r²SCAN+rVV10 gives chalcopyrite magnesium germanium diphosphide an average volume per atom of 21.9 Å³/atom. When Dy3Co11B4 (P6/mmm) is measured, the volume is 11.96 Å³/atom (diffraction). r2SCAN meta-GGA predicts that Dy3Co11B4 (space group P6/mmm) has an average volume per atom of 11.7 Å³/atom. r2SCAN meta-GGA gives barium tantalum carbide (BaTa8C8) (space group #111) an average volume per atom of 14.7 Å³/atom. r²SCAN+U predicts that iridium vanadium oxide (IrV3O9) (space group #194) has an average volume per atom of 19.7 Å³/atom. r2SCAN meta-GGA gives scandium indium sulfide (ScInS3) (space group #62) an average volume per atom of 25.7 Å³/atom. r2SCAN meta-GGA gives MoCr2 intermetallic (space group #227) an average volume per atom of 12.9 Å³/atom. r2SCAN meta-GGA predicts that lanthanum yttrium titanium sulfide (LaYTi2S6) (space group #11) has an average volume per atom of 20.9 Å³/atom. r2SCAN meta-GGA predicts that pyrochlore gadolinium hafnate has an average volume per atom of 13.3 Å³/atom. r2SCAN meta-GGA gives Mn4BBi2 (space group I4/m) an average volume per atom of 17.8 Å³/atom. r²SCAN+rVV10 predicts that Na2La2Th5 (space group P-3m1) has an average volume per atom of 33.1 Å³/atom. r²SCAN+rVV10 predicts that yttrium zirconium nitride (Y5Zr3N8) (space group #166) has an average volume per atom of 13.4 Å³/atom. r²SCAN+rVV10 predicts that yttrium bismuth sulfide (Y4BiS2) (space group #63) has an average volume per atom of 25.0 Å³/atom.